Simulation summary

CoFe [P-3m1]
functional: r2SCAN
atomic volume: 11.4 Å³/atom
lab value: CoFe (Pm-3m): volume = 11.66 Å³/atom (diffraction)

orthorhombic YAgAl [#62]
functional: PBEsol
bulk modulus B: 85 GPa

trigonal TiCo2NiSi5 [#156]
functional: MS-PBEl
remark: doubtful: it includes the strain energy of another functional's geometry
enthalpy of formation: -0.43 eV atom⁻¹

ScAgZn6 [Cmmm], Cmmm order
functional: PBEsol
atomic volume: 15.4 Å³/atom

cubic NaTlGeF6 [#216]
functional: PBEsol
remark: without LO-TO splitting
maximum zone-center phonon frequency (no LO-TO splitting): 590 cm^-1

ZrGe2O6 [P-31m]
functional: PBEsol
minimum optical phonon frequency ω_min at the Γ point (imaginary modes negative): 173.3 cm^-1

Cr2Ir [Fd-3m], +1% biaxial strain in the (001) plane
functional: r2SCAN+rVV10
atomic volume: 12.2 Å³/atom

tetragonal Pd9NiAg2 [#123], (001) plane strained biaxially by -1%
functional: r2SCAN
remark: doubtful
total energy per atom referenced to zero strain: 1.368 meV atom⁻¹
average in-plane stress (tensile positive): -1.588 GPa

BaTa4C6 [P4/mmm]
functional: PBEsol
density of states within about 0.4 eV of the Fermi energy: 0.551 states/eV per atom

trigonal MnCu4In3 [#156]
functional: PET-OMat-S (machine-learned potential)
minimum optical phonon frequency ω_min at the Γ point (imaginary modes negative): 28.39 cm^-1

theta-Al2Cu [I4/mcm], +1.2% biaxial strain in the (100) plane
functional: BEEF-vdW
density of states within about 0.2 eV of the Fermi energy: 0.344 states/eV per atom

orthorhombic Ni2In3Bi [#42]
functional: PBEsol
atomic volume: 18.8 Å³/atom